Compound & Space group & System & Method & Result & expt. \\
\hline
ordered In$_{2}$S$_{0.5}$Se$_{2.5}$ & C2/m & - & r2SCAN & lattice constant a 17.00 Å; lattice constant b 3.932 Å; lattice constant c 8.009 Å; density 5.724 g/cm³; mean distance to the nearest neighbour 2.684 Å; β of the conventional cell 106.2 ° & - \\
Nb$_{7}$Ni$_{6}$ μ phase & - & at 20 gigapascals & PET-OMat-S (machine-learned potential) & volume 13.4 Å³/atom & - \\
SrCaPd2Al4Si2 & C2 & - & HSE03+SOC & theoretical band gap 0.00 eV & - \\
In2O3 & C2/m & -3% biaxial strain in the (001) plane & PBEsol & volume 11.9 Å³/atom & unstrained In2O3 (R-3c): volume 12.61 Å³/atom (diffraction) \\